compound; space group; system; theory; atomic volume [Å3/atom]; observed
tetragonal NiCuIn4; P4/mmm, #123; -; r²SCAN; 20.1; -
hexagonal magnesium boron nitride; -; +0.75% biaxial strain in the (0001) plane; rVV10; 12.8; unstrained Mg3BN3 (P63/mmc): volume = 12.46 Å³/atom (diffraction)
tetragonal ordered Mg0.5Cd0.5S; P-4m2, #115; -; GGA-PBEsol; 23.6; -
cubic Cu3PTe4; P-43m, #215; -; GGA-PBEsol; 25.1; -